Simulation summary

## SeSr₂Te₅ (Cmm2)
B3LYP results
photon energy at which the absorption coefficient reaches 10 μm⁻¹: 2.393 eV
power reflection coefficient at 589 nm: 33.63 %
refractive index at 589 nm: 3.753
imaginary refractive index (589 nm): 0.159
refractive index at 193 nm: 1.772
imaginary refractive index (193 nm): 2.000

## Ga₂SSeTe (Cc)
DFT (PBEsol) results
photon energy at which the absorption coefficient reaches 10 μm⁻¹: 2.311 eV
power reflection coefficient at 589 nm: 30.92 %
refractive index at 589 nm: 3.490
imaginary refractive index (589 nm): 0.220
refractive index at 193 nm: 1.810
imaginary refractive index (193 nm): 2.066

## Pb₈S₄Se₃Te (Pm)
DFT (PBEsol) results
photon energy at which the absorption coefficient reaches 10 μm⁻¹: 1.195 eV
power reflection coefficient at 589 nm: 56.38 %
refractive index at 589 nm: 5.791
imaginary refractive index (589 nm): 2.642
refractive index at 193 nm: 1.079
imaginary refractive index (193 nm): 1.510

## SrZrO3 (Pnma)
DFT (PBEsol) results
photon energy at which the absorption coefficient reaches 10 μm⁻¹: 4.234 eV
power reflection coefficient at 589 nm: 15.00 %
refractive index at 589 nm: 2.264
imaginary refractive index (589 nm): 0.000
refractive index at 193 nm: 2.315
imaginary refractive index (193 nm): 1.518

## CsF₆Os (R-3m)
r2SCAN meta-GGA results
photon energy at which the absorption coefficient reaches 10 μm⁻¹: 4.765 eV
power reflection coefficient at 589 nm: 6.199 %
refractive index at 589 nm: 1.663
imaginary refractive index (589 nm): 0.000
imaginary refractive index (193 nm): 0.037

## SeZn (C222)
EV93 results
photon energy at which the absorption coefficient reaches 10 μm⁻¹: 3.074 eV
power reflection coefficient at 589 nm: 28.13 %
refractive index at 589 nm: 3.253
imaginary refractive index (589 nm): 0.135
refractive index at 193 nm: 1.748
imaginary refractive index (193 nm): 2.408
observed: SeZn (F-43m): refractive index = 2.41 (mid-infrared)

## MgAg2GeSe4 (C2)
HSE06 hybrid DFT results
photon energy at which the absorption coefficient reaches 10 μm⁻¹: 2.501 eV
power reflection coefficient at 589 nm: 24.58 %
refractive index at 589 nm: 2.941
imaginary refractive index (589 nm): 0.258
refractive index at 193 nm: 2.502
imaginary refractive index (193 nm): 1.290

## NbO₈Sc₂Ta (P2)
mBJ results
photon energy at which the absorption coefficient reaches 10 μm⁻¹: 4.568 eV
power reflection coefficient at 589 nm: 13.57 %
refractive index at 589 nm: 2.166
imaginary refractive index (589 nm): 0.000
refractive index at 193 nm: 2.580
imaginary refractive index (193 nm): 1.114

## Mg2AgGaSe4 (I-42m)
r2SCAN meta-GGA results
photon energy at which the absorption coefficient reaches 10 μm⁻¹: 2.987 eV
power reflection coefficient at 589 nm: 21.18 %
refractive index at 589 nm: 2.702
imaginary refractive index (589 nm): 0.085
refractive index at 193 nm: 2.487
imaginary refractive index (193 nm): 1.623

## RbCsAu4AsP (F222)
r²SCAN+rVV10 results
photon energy at which the absorption coefficient reaches 10 μm⁻¹: 1.424 eV
power reflection coefficient at 589 nm: 39.91 %
refractive index at 589 nm: 3.044
refractive index at 193 nm: 1.529
imaginary refractive index (193 nm): 1.063

## AlGeS3 (P-31m)
r²SCAN+D3(BJ) results
photon energy at which the absorption coefficient reaches 10 μm⁻¹: 2.894 eV
power reflection coefficient at 589 nm: 24.33 %
refractive index at 589 nm: 2.947
imaginary refractive index (589 nm): 0.007
refractive index at 193 nm: 2.715
imaginary refractive index (193 nm): 1.884

## cubic BAs (F-43m)
r2SCAN meta-GGA results
photon energy at which the absorption coefficient reaches 10 μm⁻¹: 3.502 eV
power reflection coefficient at 589 nm: 28.08 %
refractive index at 589 nm: 3.255
imaginary refractive index (589 nm): 0.000
refractive index at 193 nm: 2.349
imaginary refractive index (193 nm): 3.718
observed: refractive index = 3.29 (at 657 nm, Fabry-Perot interference)

## Cd2ZrO4 (P4322)
HSE06 hybrid DFT results
photon energy at which the absorption coefficient reaches 10 μm⁻¹: 4.444 eV
power reflection coefficient at 589 nm: 11.43 %
refractive index at 589 nm: 2.022
imaginary refractive index (589 nm): 0.000
refractive index at 193 nm: 2.415
imaginary refractive index (193 nm): 0.751

## Au₂SSe₅Th₂Tl₂ (Amm2)
r2SCAN meta-GGA results
photon energy at which the absorption coefficient reaches 10 μm⁻¹: 2.487 eV
power reflection coefficient at 589 nm: 32.31 %
refractive index at 589 nm: 3.626
imaginary refractive index (589 nm): 0.163
refractive index at 193 nm: 1.900
imaginary refractive index (193 nm): 1.736

## O₄STe (Ima2)
TASK results
photon energy at which the absorption coefficient reaches 10 μm⁻¹: 4.464 eV
power reflection coefficient at 589 nm: 10.90 %
refractive index at 589 nm: 1.986
imaginary refractive index (589 nm): 0.000
refractive index at 193 nm: 2.011
imaginary refractive index (193 nm): 0.748

## CuSe₃TiTl (P2₁/m)
HSE06 hybrid DFT results
photon energy at which the absorption coefficient reaches 10 μm⁻¹: 1.802 eV
power reflection coefficient at 589 nm: 37.87 %
refractive index at 589 nm: 3.918
imaginary refractive index (589 nm): 1.018
refractive index at 193 nm: 1.695
imaginary refractive index (193 nm): 1.881